{"compound": "In2S", "space_group": "No. 63", "method": "hybrid DFT (HSE06)", "remark": "doubtful: it includes the strain energy of another functional's geometry", "energy of formation [eV/atom]": -0.31}
{"compound": "Cu2AlGaO4", "space_group": "P2/c", "system": "2 + 2 superlattice", "method": "DFT (r2SCAN)", "volume [Å³/atom]": 10.4}
{"compound": "Mn2Fe4SnSi", "space_group": "P4/nmm", "system": "2 + 2 superlattice", "method": "DFT-PBEsol", "energy of formation [eV/atom]": -0.17}
{"compound": "MgHgCd2Se4", "space_group": "No. 82", "system": "(1+1) SL", "method": "rSCAN", "mean electron mass [m_e]": 0.11}
{"compound": "CsKRuI6", "space_group": "R-3m", "system": "2 + 2 superlattice", "method": "PBEsol+DMFT", "largest lasting moment of a d shell in the paramagnet [μB]": 1.761, "largest instantaneous moment of a d shell [μB]": 2.142}
{"compound": "TiCrMo2C2N2", "space_group": "No. 156", "system": "(1+1) SL", "method": "r²SCAN-L", "net moment [μB/atom]": 0.09}
{"compound": "CoSiGe", "space_group": "No. 127", "system": "(1+1) SL", "method": "hybrid DFT (HSE06)", "computed band gap [eV]": 0.00}
{"compound": "Ta2NiRh", "space_group": "Pmm2", "system": "3 + 3 superlattice", "method": "DFT-PBEsol", "energy of formation [eV/atom]": -0.30}
{"compound": "TaNbTe4", "space_group": "P3m1", "system": "4 + 4 superlattice", "method": "HSE06+D3(BJ)", "remark": "doubtful: it includes the strain energy of another functional's geometry", "energy of formation [eV/atom]": -0.46}
{"compound": "TaTi", "space_group": "No. 164", "system": "(2+2) SL", "method": "vdW-DF3-opt1", "density of states within about 0.4 eV of the Fermi level [states/eV per atom]": 1.355}
{"compound": "Si4N4SO", "space_group": "No. 8", "method": "MGGAC", "remark": "doubtful", "hole mass (harmonic mean over directions) [m_e]": 2.097}
{"compound": "NaLiTiCrSe4", "space_group": "No. 3", "system": "(2+2) SL", "method": "DFT (r2SCAN)", "net moment [μB/atom]": 0.50}
{"compound": "CuPtCo2O4", "space_group": "No. 10", "system": "(1+1) SL", "method": "SCAN", "density of states within about 0.4 eV of the Fermi level [states/eV per atom]": 0.208}
{"compound": "Ba2TaNbO6", "space_group": "Pmma", "system": "2 + 2 superlattice", "method": "DFT (r2SCAN)", "energy of formation [eV/atom]": -3.18}
{"compound": "α-PtO2", "space_group": "No. 164", "method": "LDA+U", "hole mass (harmonic mean over directions) [m_e]": 2.408}
{"compound": "AgAuCu4", "space_group": "No. 12", "system": "(2+2) SL", "method": "DFT-PBEsol", "energy of formation [eV/atom]": 0.02}
{"compound": "IrPb2", "space_group": "No. 225", "method": "DFT (r2SCAN)", "density [g/cm³]": 13.77, "mean distance to the nearest neighbour [Å]": 2.875, "lattice constant a [Å]": 6.640, "mean distance from Pb to its 4 nearest neighbours [Å]": 2.875}
{"compound": "Ti2AgAu", "space_group": "No. 25", "system": "(3+3) SL", "method": "DFT-PBEsol", "volume [Å³/atom]": 16.3}
{"compound": "Zr4Co4NiPd", "space_group": "No. 59", "system": "(2+2) SL", "method": "DFT-PBEsol", "volume [Å³/atom]": 15.1}
{"compound": "CoCu2Al2", "space_group": "No. 44", "method": "v2-sregTM", "density of states within about 0.4 eV of the Fermi level [states/eV per atom]": 0.467}
{"compound": "MgPtGa", "space_group": "No. 194", "method": "hybrid DFT (HSE06)", "density of states within about 0.4 eV of the Fermi level [states/eV per atom]": 0.252}
{"compound": "Sc3BiS2", "space_group": "Immm", "method": "DFT (r2SCAN)", "energy of formation [eV/atom]": -1.57}
{"compound": "ε-TiO", "experiment": "TiO (Fm-3m): volume 9.89 Å³/atom (diffraction)", "method": "vdW-DF3-opt2", "volume [Å³/atom]": 10.3}
{"compound": "Mn6CoNi", "space_group": "P-6m2", "system": "2 + 2 superlattice", "method": "DFT-PBEsol", "density [g/cm³]": 9.080, "mean distance to the nearest neighbour [Å]": 2.412, "lattice constant a [Å]": 2.444, "lattice constant c [Å]": 31.61, "mean distance from Co to its 12 nearest neighbours [Å]": 2.425, "mean distance from Ni to its 12 nearest neighbours [Å]": 2.453}
{"compound": "Hf2Zr2MnFe3", "space_group": "P4/mmm", "system": "4 + 4 superlattice", "method": "DFT-PBEsol", "remark": "doubtful: the average over energy may be far from the value at the Fermi level itself, and can even change the other way", "density of states within about 0.4 eV of the Fermi level [states/eV per atom]": 0.730}
{"compound": "RaN2", "space_group": "No. 15", "method": "DFT (r2SCAN)", "computed band gap [eV]": 0.00}
{"compound": "rhombohedral perovskite KNbO3", "experiment": "KNbO3 (Amm2): refractive index 2.2912 (single crystal, at 600 nm)", "method": "hybrid DFT (HSE06)", "onset of strong absorption (10 per μm) [eV]": 4.818, "refractive index at 589 nm": 2.122, "extinction coefficient at 589 nm": 0.000}
{"compound": "HfNiCuAl", "space_group": "No. 164", "method": "vdW-DF-cx", "computed band gap [eV]": 0.00}
{"compound": "Cu6InSn", "space_group": "P-3m1", "system": "2 + 2 superlattice", "method": "DFT-PBEsol", "density of states within about 0.4 eV of the Fermi level [states/eV per atom]": 0.294}
{"compound": "D019 WIr3", "space_group": "No. 194", "method": "DFT-PBEsol", "density of states within about 0.4 eV of the Fermi level [states/eV per atom]": 0.553}
{"compound": "Co4Ag", "space_group": "No. 166", "method": "DFT-PBEsol", "energy of formation [eV/atom]": 0.23}
{"compound": "Sc3Ru2Fe", "space_group": "No. 123", "method": "DFT-PBEsol", "net moment [μB/atom]": 0.24}